When YScIn2N4 in I-4m2 (+3% biaxial strain in the (001) plane) is calculated with MS0, the theoretical direct band gap is 1.675 eV.

We ran GW (G0W0@r2SCAN) on Mg2Cd3Se5 in R-3m (on the lattice of Mg2Cd3S5) and found that its theoretical direct band gap is 1.358 eV.

When Si3Ge2Sn in I-4m2 is calculated with vdW-DF3-opt2, the theoretical direct band gap is 0.182 eV.

When CsI2 in C2/m is calculated with HSEsol, the theoretical direct band gap is 2.484 eV.

Experimentally, unstrained InN (P63mc) has a band gap of 0.67 eV. We ran PBEsol+D3 on rock-salt InN in Fm-3m (-1.5% uniaxial strain along [110]) (remark: doubtful: the gap is so narrow that the bands may be crossed or inverted) and found that its theoretical direct band gap is 1.083 eV.

When LiNbIrIn in F-43m is calculated with HSE06 hybrid DFT, the theoretical direct band gap is 1.622 eV.

We ran r2SCAN+D3(BJ) on Hf3SSe5 in P3m1 and found that its theoretical direct band gap is 1.577 eV.

We ran HSE06 hybrid DFT on Si3Ge3N8 in R-3m and found that its theoretical direct band gap is 4.230 eV.

We ran evGW0@r2SCAN on RbKZnO2 in I4mm and found that its theoretical direct band gap is 4.509 eV.

When Sr2BeN2 in I4/mmm is calculated with DFT (PBEsol), the theoretical direct band gap is 0.838 eV.

When ZrS2 in C2/m is calculated with TASK, the theoretical direct band gap is 1.898 eV.

We ran evGW0@r2SCAN on CdZn3Se3Te in R3m (on the lattice of MgZn3Se3Te) and found that its theoretical direct band gap is 1.909 eV.

We ran PBEsol0 on InAlPSb in R3m (-1.2% uniaxial strain along [1-100]) and found that its theoretical direct band gap is 0.725 eV.

In experiments on YNbO4 (monoclinic fergusonite, C2/c), the band gap is 4.55 eV (powder, UV-vis diffuse reflectance). When YNbO4 in F-43m is calculated with HSE06 hybrid DFT, the theoretical direct band gap is 6.122 eV.

In experiments on La2O3 (C-form, Ia-3), the optical gap is 5.6 eV (film, onset of strong absorption, UV absorption edge). We ran GW (G0W0@HSE06) on La2O3 in P-3m1 (at 8 GPa) and found that its theoretical direct band gap is 5.817 eV.

When SnSi2 in I-4m2 (-2% biaxial strain in the (001) plane) is calculated with HSE06 hybrid DFT, the theoretical direct band gap is 0.902 eV.

When Al2B6N5P3 in P3m1 is calculated with rSCAN, the theoretical direct band gap is 1.071 eV.

We ran GW (G0W0@r2SCAN) on NaBrF2 in P63/mmc (at 4 GPa) and found that its theoretical direct band gap is 5.169 eV.

We ran BLYP on Li2CaOS in P4/mmm and found that its theoretical direct band gap is 3.158 eV.

When Ag2CaPbBr6 in R3 is calculated with LC-ωPBE+SOC (remark: doubtful: the step to a band edge, which was taken from another method's bands, may not hold here), the theoretical direct band gap is 8.077 eV.

When CdO (Fm-3m) is measured, the smallest direct gap is 2.3 eV (approximate). When wurtzite CdO is calculated with HSE06 hybrid DFT, the theoretical direct band gap is 1.109 eV.

When Na3HF2 in Immm is calculated with r2SCAN+D3(BJ)-ATM, the theoretical direct band gap is 6.155 eV.

When ZrS in I41md is calculated with MS1, the theoretical direct band gap is 0.259 eV.

We ran HSE06+D3(BJ) on W2S3Te in P3m1 (+1% uniaxial strain along [11-20]) and found that its theoretical direct band gap is 1.303 eV.

When NaSrAlH6 in F-43m (+4.5% shear strain between [001] and [110]) is calculated with OFR2, the theoretical direct band gap is 2.886 eV.

In the lab, unstrained ZnS (4H, P63mc) shows a band gap of 3.85 eV. We ran HSE06 hybrid DFT on 4H-ZnS (+1.6% uniaxial strain along [0001], other dimensions held) and found that its theoretical direct band gap is 3.319 eV.

We ran DD-RSH-CAM on KSr2O6I in R-3 (+0.75% biaxial strain in the (11-20) plane) and found that its theoretical direct band gap is 7.438 eV.

When AlSiCN in P3m1 is calculated with HSE06 hybrid DFT, the theoretical direct band gap is 5.414 eV.

We ran HSE06 hybrid DFT on Zn6MgS6Se in R3m and found that its theoretical direct band gap is 2.775 eV and its orientationally averaged effective hole mass (harmonic average) is 0.450 m0.

When H2 (solid, P63/mmc) is measured, the optical gap is 10.9 eV (electronic excitation threshold at zero pressure). We ran HSE06+D3 on H in I4/mmm (at 1 GPa) (remark: doubtful: two programs disagree under rVV10) and found that its theoretical direct band gap is 10.78 eV.

We ran DFT (PBEsol) on Sr2TaNbF14 in Pm (-1.5% biaxial strain in the (001) plane) and found that its theoretical direct band gap is 4.989 eV.

We ran HSE06 hybrid DFT on CdSiF6 in R-3 (-1% biaxial strain in the (10-10) plane) and found that its theoretical direct band gap is 7.663 eV, its strain energy is 0.482 meV/atom and its average in-plane stress (σ_xx + σ_yy)/2 (tensile > 0) is -0.588 GPa.